Y2SbTe3 (P-4m2)
functional: r2SCAN+rVV10
V/N: 28.4 A^3/atom

ScSe (P63/mmc)
functional: r²SCAN
V/N: 20.4 A^3/atom
experiment: ScSe (Fm-3m): volume = 20.09 Å³/atom (diffraction)

Te8Se (C2)
functional: r²SCAN
V/N: 35.7 A^3/atom

NiMn5N5 (P4/mmm)
functional: PBEsol
V/N: 8.8 A^3/atom

Co2Fe5S8 (P-42m)
functional: r²SCAN
V/N: 19.2 A^3/atom

Sr2MgF6 (P-3m1)
functional: r2SCAN0
V/N: 12.3 A^3/atom

Li2AuAlAs2 (I-42d)
functional: HSE06
V/N: 17.9 A^3/atom

Zn3As2 (P-1)
functional: r²SCAN
V/N: 20.3 A^3/atom
experiment: Zn3As2 (Pn-3m): volume = 19.61 Å³/atom (diffraction)

LiNbWO6 (R3)
functional: r²SCAN
V/N: 11.6 A^3/atom
experiment: LiNbWO6 (P-421m): volume = 11.29 Å³/atom (diffraction)

rock-salt ScAs (Fm-3m), no spin
functional: r²SCAN
V/N: 20.5 A^3/atom
experiment: ScAs (Fm-3m): volume = 20.39 Å³/atom (diffraction)

Ga2Al5P5S3 (Cmc21)
functional: r2SCANh
V/N: 21.1 A^3/atom

CdZnSe2 (P-4m2)
functional: HSE06
V/N: 25.9 A^3/atom

Cu2SiTe3 (Cmc21)
functional: r2SCAN+rVV10
V/N: 25.6 A^3/atom

SrScSi (P4/nmm)
functional: PBEsol
V/N: 26.3 A^3/atom

LuScAl2O6 (Pmn21)
functional: r²SCAN
V/N: 9.6 A^3/atom

BaAg5 (P6/mmm)
functional: r2SCAN+rVV10
V/N: 22.2 A^3/atom
experiment: volume = 22.42 Å³/atom (diffraction)

TiCoB (P-62m)
functional: r²SCAN
V/N: 10.1 A^3/atom

NaBaNb2O6 (Fm-3m)
functional: r²SCAN
V/N: 13.1 A^3/atom

La8TcNi (I-4m2)
functional: r²SCAN
V/N: 33.9 A^3/atom

B19 MoRh (Pmma)
functional: r²SCAN
V/N: 14.5 A^3/atom

CaSi7As2 (P-4m2)
functional: r²SCAN
V/N: 21.1 A^3/atom

YIr2Ge2 (P4/nmm)
functional: r²SCAN
V/N: 17.7 A^3/atom

Mg3N2 (P-3m1)
functional: HSE06
V/N: 11.4 A^3/atom

fischesserite Ag3AuSe2
functional: HSE06
V/N: 21.4 A^3/atom
experiment: volume = 20.62 Å³/atom (diffraction)